First-principles data

According to r2SCAN, a neutral missing In atom (next to 2 As and 2 P) in In3GaPAs3 in P1 (relative to the pure elements, supercell of 32 atoms) has a formation energy of 4.24 eV.
According to PBEsol, a neutral missing In atom in InGeI3 in Cmcm (simulation box of 30 atoms) has a theoretical widest gap near the Fermi level of 1.340 eV and a theoretical gap between filled and empty levels of 0.000 eV.
According to r2SCAN, K2MgZrSe2S2 in P2/m has a formation energy of -1.63 eV per atom.
At the HSEsol level, vacancy-ordered double perovskite cesium zirconium chloride shows a theoretical smallest direct gap of 5.042 eV. Experiment gives Cs2ZrCl6 (Fm-3m) an optical gap of 4.77 eV (nanostructure, UV-visible absorption onset).
According to r2SCAN, the TiVSi4(001) surface in C2/m (7.1 Å slab) has a density of states within about 0.2 eV of the Fermi level of 0.358 states/eV per atom.
According to r2SCAN+D3(BJ)-ATM, Sc replacing Li in rhombohedral lithium niobate in R3c (substitution level 1/8) has a theoretical widest gap near the Fermi level of 3.594 eV and a theoretical gap between filled and empty levels of 0.000 eV. Experiment gives undoped LiNbO3 (R3c) a band gap of 4.0 eV (approximate value).
According to AM05, a (100)-oriented film of Pd2Au6Al (thickness: approx. 14 Å, indexing: ordered cell, substitution: Cu for outermost Au) has a work function of 4.70 eV.
At the PBEsol level, a (001)-oriented film of CaMgF4 (thickness: approx. 8 Å, indexing: ordered cell, substitution: Cl for outermost F) shows a mean distance to the nearest neighbour of 2.064 Å, a height between the outermost atoms of 8.483 Å and a distance from a replaced site to the nearest atom of the rest of the film of 2.393 Å.
According to PBEsol, the Au5CuBi4(110) surface in I4 (18.2 Å slab) has a mean distance to the nearest neighbour of 2.707 Å, a distance between the film's outermost nuclei of 16.68 Å and a shortest distance between two atoms of 2.524 Å.
According to r2SCAN+SOC, Pt replacing Al (6-fold site) in delta-Al3Ni2 (substitution level 1/18) has a substitution energy of 1.38 eV.
According to r2SCAN, Al6AsSb5 in C2 (remark: doubtful) has an electron effective mass of 0.27 electron masses.
At the PBEsol level, Al substituting for Nb in KNbO3 in Pm (1 in 8) shows a substitution energy of 4.49 eV.
At the HSE06 level, PtAg in P-3m1 shows a density of states within about 0.2 eV of the Fermi level of 0.393 states/eV per atom and a mean Fermi velocity of 9.031 10⁵ m/s.
According to HSE03, the ScSH(11-20) surface in P-6m2 (3.5 Å slab) has a theoretical band gap of 1.18 eV.
According to PBEsol, Pb substituting for Bi in Sr3Pd4Bi2Sb2 in P-3m1 (1 in 8) has a substitution energy of 0.06 eV.
According to LDA, ZrCoNiZn in F-43m has a density of states within about 0.2 eV of the Fermi level of 0.842 states/eV per atom and a mean Fermi velocity of 3.158 10⁵ m/s.
According to HSE06, the (001) facet of MnSb2 (manganese diantimonide) in Pa-3 (6.5 Å slab) has a theoretical band gap of 0.00 eV.
At the PBEsol level, Ge replacing As in CaAgAsO4 in Cmcm (substitution level 1/4) shows a theoretical widest gap near the Fermi level of 1.366 eV and a theoretical gap between filled and empty levels of 0.000 eV.
At the PBEsol level, Ni6CoPt in P-6m2 shows a formation energy of 0.01 eV per atom.
According to r2SCAN, Pb replacing In (site 3 of 4) in In4NP2As in P1 (substitution level 1/16) (remark: doubtful: the moment doesn't fit the electron count, so bands are partly filled on this k-mesh) has a net spin moment of the cell of 0.781 μB and a largest spin moment on one atom of 0.172 μB.
At the r2SCAN level, the Sr2AlGeP(010) surface in P2_1/m (12.7 Å slab) shows a surface energy of 0.91 J/m².
At the HSE06 level, a neutral La-on-Mg antisite defect (next to 4 La, 4 Mg and 6 Zn) in ordered Mg1.5Zn1.5La in R3m (simulation box of 32 atoms) shows a density of states within about 0.4 eV of the Fermi level of 0.400 states/eV per atom.
According to r2SCAN, a neutral native S interstitial in Cd8S4SeTe3 in P1 (simulation box of 32 atoms) has a largest shift of a host atom of 1.187 Å.
According to HISS, Ga2Al3O8 in C2/m has a theoretical band gap of 0.00 eV.
According to MS-PBEl, Sn substituting for Ga in Zr5Co2Ga in I4/mcm (1 in 4) has a substitution energy of -0.13 eV.
At the HLE16 level, the MnBiO4(110) surface in I4_1/amd (10.2 Å slab) shows a magnetic moment of 0.33 μB per atom.
At the r2SCAN+D3(BJ) level, the Li4CuNCl2(100) surface in Immm (7.2 Å slab) shows a surface energy of 1.07 J/m².
At the r2SCAN+SOC level, Y replacing W in D019 WIr3 (substitution level 1/6) shows a density of states within about 0.4 eV of the Fermi level of 0.458 states/eV per atom.
At the r2SCAN level, As replacing Se (2-fold site) in a sheet of SbGaSe2Te (substitution level 1/8) (remark: doubtful: the cells may differ in a second way, such as a distortion that only some of them made, so their differences needn't come from the stated change) shows a work function of 5.69 eV.
At the PBEsol level, a (010)-oriented film of Ge9C (thickness ≈ 8 Å) shows a lattice constant a of 9.452 Å, a lattice constant b of 12.75 Å, a mean distance to the nearest neighbour of 2.252 Å and a height between the outermost atoms of 6.985 Å.
According to HSE06, a neutral C-on-N antisite (site 2 of 3) in Zr8C3N4 in C2/m (30-atom cell, from the pure elements) (remark: doubtful: it includes the strain energy of another functional's geometry) has a formation energy of 1.32 eV.
At the PBEsol level, Ti replacing Zr in Zr2Rh2Au in P4/mbm (substitution level 1/12) shows a density of states within about 0.4 eV of the Fermi level of 0.693 states/eV per atom.